Computed values

crystal & symmetry & case & theory & remark & result & experiment \\
\hline
ordered Y$_{2}$Se$_{0.5}$S$_{1.5}$Te & No. 5 & - & PET-OMAD-S (machine-learned potential) & - & formation energy -1.85 eV per atom & - \\
tetragonal Ba-122 & No. 139 & - & GGA-PBEsol & - & volume 19.1 Å³ per atom & volume 20.43 Å³/atom (293 K, diffraction) \\
BaN$_{3}$Cl & No. 11 & - & HSE06 & - & calculated widest gap near the Fermi level 5.415 eV; calculated gap between filled and empty levels 5.415 eV & - \\
Rb$_{2}$CdGe & No. 63 & Bi$_{Ge}$, 1 in 8 & r²SCAN & - & lattice constant a 11.07 Å; lattice constant b 8.545 Å; lattice constant c 6.416 Å; mean distance from the doped site to its 2 nearest neighbours 2.880 Å; change in volume per atom 1.526 % & - \\
KSnFBr$_{2}$ & No. 11 & nanosheet, 2 layers & HSE12s & - & calculated band gap 3.76 eV & - \\
chalcopyrite copper aluminum sulfide & No. 122 & As$_{Cu}$, 1 in 10 & r²SCAN & - & substitution energy 3.19 eV & - \\
LaY$_{2}$In$_{6}$ & No. 191 & (10$\bar{1}$0)-oriented surface, 7.4 Å film & GGA-PBEsol & - & work function 4.14 eV & - \\
Sb$_{6}$S$_{4}$Se$_{2}$Te$_{3}$ & - & V$_{Sb}$ (q = 0) (site 5 of 6) in a sheet, 30-atom cell, from the pure elements & GAM & doubtful: it includes the strain energy of another functional's geometry & formation energy 1.04 eV & - \\